Simulation summary

LAK predicts that SiGe (I-4m2) has an enthalpy of formation of 0.64 eV/atom.
PET-MAD-S 1.6 (machine-learned potential) predicts that LiCu4PSb2 (P4/mmm) has a frequency of the lowest Γ-point optical mode (negative values denote imaginary frequencies) of -101.0 cm⁻¹.
GGA-PBEsol gives SnGe2SiO8 (C2/m) (+0.5% biaxial strain in the (001) plane) an orientationally averaged effective hole mass (harmonic average) of 1.366 mₑ, an energy relative to the unstrained structure of 0.504 meV per atom and an average in-plane stress (tensile positive) of 1.938 GPa.
rSCAN predicts that V3AlC2 (P63/mmc) (remark: doubtful: it includes the strain energy of another functional's geometry) has an enthalpy of formation of -0.66 eV/atom.
GGA-PBE predicts that ZrNiGe2 (Pmn21) ((001) in-plane biaxial strain of +1.5%) has a cell parameter a of 4.007 angstrom, a b-axis length of 6.185 angstrom, a lattice constant c of 5.446 angstrom, a calculated density of 7.262 g cm⁻³, an average distance from each atom to its closest neighbor of 2.516 angstrom and a smallest first-neighbour distance of nickel of 2.451 angstrom.
MEAM (force field) predicts that NiCu4 (R-3m) (+2.4% uniaxial strain along [0001]) has an energy relative to the unstrained structure of 4.621 meV per atom and a longitudinal stress in uniaxial tension (+) or compression (−) of 5.285 GPa.
GGA-PBE gives NaCuCl2 (P4/mmm) a frequency of the lowest Γ-point optical mode (negative values denote imaginary frequencies) of -94.61 cm⁻¹.
GGA-PBEsol predicts that Ba2In2MnO6 (I4/mmm) has a calculated density of 6.503 g cm⁻³, an average distance from each atom to its closest neighbor of 2.138 angstrom, a cell parameter a of 3.795 angstrom, a lattice constant c of 23.23 angstrom and an average of the 2 shortest interatomic distances from the In site of 2.059 angstrom.
DFT-LDA predicts that InGaTe2 (P-6m2) has an enthalpy of formation of -0.31 eV/atom.
PET-OMAD-S+D3(BJ) (machine-learned potential) gives ordered SnS1.25Se0.75 (Cm) a frequency of the lowest Γ-point optical mode (negative values denote imaginary frequencies) of 37.83 cm⁻¹.
GGA-PBEsol predicts that SnWO5 (I4mm) has a cell parameter a of 5.288 angstrom, a lattice constant c of 9.306 angstrom, a calculated density of 4.881 g cm⁻³ and an average distance from each atom to its closest neighbor of 1.854 angstrom.
CHGNet 0.3.0 (machine-learned potential) gives Ge2SiC (R3m) (at a pressure of 9 GPa) a cell volume per atom of 14.3 Å^3/atom.
In experiments on Ni (Fm-3m), the saturation moment per atom is 0.6 μB (bulk value). GGA-PBE gives nickel (Ni) (Fm-3m) a total magnetic moment per atom of 0.63 μ_B/atom.
In experiments on HoBi (Fm-3m), the band gap is 0 eV (metallic, no gap). DFT-LDA predicts that NaCl-type holmium bismuthide (remark: not the ground state) has a theoretical energy gap of 0.00 eV.
MACE-MPA-0 (machine-learned potential) predicts that ordered GaP0.2As0.8 (I-4) (remark: without LO-TO splitting) has a highest optical phonon frequency at Γ of 335 cm⁻¹.
GGA-PBEsol gives ordered In0.2Ga0.8N (R3m) an orientationally averaged effective hole mass (harmonic average) of 0.427 mₑ.
GGA-PBE predicts that Ta3S4 (C2/m) (-2% uniaxial strain along [100]) has a longest Ta–X distance (X = first-shell neighbor) of 2.841 angstrom and a mean lateral strain ε_lat of 0.595 %.
GGA-PBE predicts that TaVO5 (C2/m) has a calculated density of 5.614 g cm⁻³, an average distance from each atom to its closest neighbor of 1.819 angstrom, a cell parameter a of 7.615 angstrom, a b-axis length of 7.437 angstrom, a lattice constant c of 6.699 angstrom and a conventional unit cell angle β of 103.4 degrees.
rev-vdW-DF2 gives Li2AgAl (F-43m) a frequency of the lowest Γ-point optical mode (negative values denote imaginary frequencies) of 170.1 cm⁻¹.
SCAN gives MgTi2O4 (Fd-3m) (at 5 GPa) a cell volume per atom of 10.5 Å^3/atom.
vdW-DF-cx gives Al2BN3 (P3m1) (at a pressure of 4 GPa) (remark: doubtful) a conduction-band effective mass of 0.56 mₑ.
GGA-PBE predicts that SrMgOTe (Cmcm) has a cell volume per atom of 23.5 Å^3/atom.
GGA-PBE gives antifluorite rubidium sulfide (Fm-3m) ((001) in-plane biaxial strain of -2%) an energy relative to the unstrained structure of 4.715 meV per atom and an average in-plane stress (tensile positive) of -0.692 GPa.
GGA-PBE gives TaGeSi (I4mm) (+1.5% biaxial strain in the (001) plane) a cell parameter a of 3.394 angstrom, a lattice constant c of 8.323 angstrom, a calculated density of 9.758 g cm⁻³, an average distance from each atom to its closest neighbor of 2.739 angstrom, a smallest first-neighbour distance of tantalum of 2.745 angstrom and a longest Ta–X distance (X = first-shell neighbor) of 2.828 angstrom.